{"formula": "lead tin fluoride", "sg": "P2/c", "xc": "r2SCAN+rVV10", "static permittivity": 27.8}
{"formula": "RbPb3O3F3", "sg": "R3", "xc": "r2SCAN+rVV10", "static permittivity": 18.4}
{"formula": "Ca2Ti3O8", "sg": "C2/m", "xc": "r2SCAN", "static permittivity": 44.9}
{"formula": "BaMg2P2", "sg": "P-3m1", "xc": "r2SCAN+rVV10", "static permittivity": 14.0}
{"formula": "TlAgCdSe2", "sg": "P2/m", "xc": "r2SCAN+rVV10", "static permittivity": 23.0}
{"formula": "PbGeS3", "sg": "Cc", "xc": "r2SCAN+rVV10", "static permittivity": 14.5}
{"formula": "RbYHgS3", "sg": "P21/m", "xc": "r2SCAN+rVV10", "static permittivity": 8.8}
{"formula": "CaInCl3", "sg": "R-3", "xc": "r2SCAN+rVV10", "static permittivity": 10.6}
{"formula": "calcite-type magnesium carbonate", "xc": "HSE06", "static permittivity": 6.7, "experiment": "static permittivity = 8.1 (291 K, at 200 kHz)"}
{"formula": "Hg2TiTe4", "sg": "I-4", "xc": "r2SCAN+rVV10", "static permittivity": 30.7}
{"formula": "RhTaO4", "sg": "P-421m", "xc": "r2SCAN+rVV10", "static permittivity": 23.3}
{"formula": "Na2CdSnS4", "sg": "Pc", "xc": "r2SCAN", "static permittivity": 6.9}
{"formula": "lanthanum oxybromide", "sg": "P4/nmm", "xc": "r2SCAN", "static permittivity": 14.6, "experiment": "LaOBr (tetragonal layered, P4/nmm): static permittivity = 9 (nanostructure, along c, 300 K, Dirac point shift in dual-gated graphene field-effect devices)"}
{"formula": "Rb2SrSb2O7", "sg": "I4/mmm", "xc": "r2SCAN", "static permittivity": 12.5}
{"formula": "Li2PdI6", "sg": "C2/m", "xc": "r2SCAN+rVV10", "static permittivity": 11.0}
{"formula": "Na2Ca(CO3)2", "sg": "P1", "xc": "r2SCAN", "static permittivity": 7.3}
{"formula": "RbB2F7", "sg": "C2", "xc": "r2SCAN", "static permittivity": 4.0}
{"formula": "Na2LiF3", "sg": "C2/m", "xc": "PBEsol", "static permittivity": 10.0}
{"formula": "Li3Lu(BO3)2", "sg": "P-3", "xc": "HSE06", "static permittivity": 13.7}
{"formula": "Tl3HgBr5", "sg": "P4/mmm", "xc": "r2SCAN+rVV10", "static permittivity": 39.5}